Simulation summary

Within DFT-r2SCAN, Th3NiAs6 (P4/nmm) is found to have an atomic volume of 22.4 Å³ per atom.
Within DFT-r2SCAN, CdZnTe2 (Pna21) is found to have a D<sub>calc</sub> of 5.66 g/cm3, a formation energy with respect to competing phases of 7 meV per atom and an energy of cohesion of 2.33 eV per atom.
Within r²SCAN+U+V (U and V by linear response), Li2MnN2 (I-4) (element: Mn) is found to have a largest atomic magnetic moment from r²SCAN+U+V of 3.32 μB.
Within DFT-HSE06, ZrIrSb (F-43m) is found to have a calculated E<sub>gap</sub> of 2.08 eV. In experiments on it, the optical gap is 1.9 eV (diffuse reflectance).